{"formula": "tetragonal WSi2", "case": "ε_[100] = -2%, uniaxial", "xc": "MACE-MPA-0 (machine-learned potential)", "lowest optical phonon at the zone centre (negative if imaginary) [cm⁻¹]": 247.5}
{"formula": "Cs2AuPCl6", "sg": "P4/mmm", "xc": "GGA-PBEsol", "density [g/cm³]": 4.424, "mean distance to the nearest neighbour [Å]": 2.654, "lattice constant a [Å]": 4.955, "lattice constant c [Å]": 10.80, "mean distance from the P site to its 6 nearest neighbours [Å]": 2.441}
{"formula": "HfZrTiN3", "sg": "I4mm", "case": "under biaxial strain of +2.25% in the (100) plane, other dimensions fixed", "xc": "GGA-PBEsol", "mean distance to the nearest neighbour [Å]": 2.205, "shortest distance from Hf to its first shell of neighbours [Å]": 2.145, "longest distance from Hf to its first shell of neighbours [Å]": 2.341}
{"formula": "BaNiF4", "sg": "Cmc21", "case": "ε_[100] = -0.75%, uniaxial", "xc": "GGA-PBEsol", "net moment [μB/atom]": 0.33}
{"formula": "Ga3AlN4", "sg": "P3m1", "case": "+1% biaxial strain in the (0001) plane", "xc": "r²SCAN", "energy relative to the unstrained cell [meV/atom]": 3.137, "mean in-plane stress, positive in tension [GPa]": 4.441}
{"formula": "beta-Sn", "sg": "I41/amd", "observed": "volume = 27.05 Å³/atom (diffraction)", "xc": "DFT-LDA", "volume [Å³/atom]": 26.0}
{"formula": "La2ScAlO6", "sg": "P4/mmm", "xc": "rSCAN", "mean electron mass [m_e]": 0.58}
{"formula": "Pb2TiSnO6", "sg": "P4mm", "xc": "DFT-LDA", "volume [Å³/atom]": 12.8}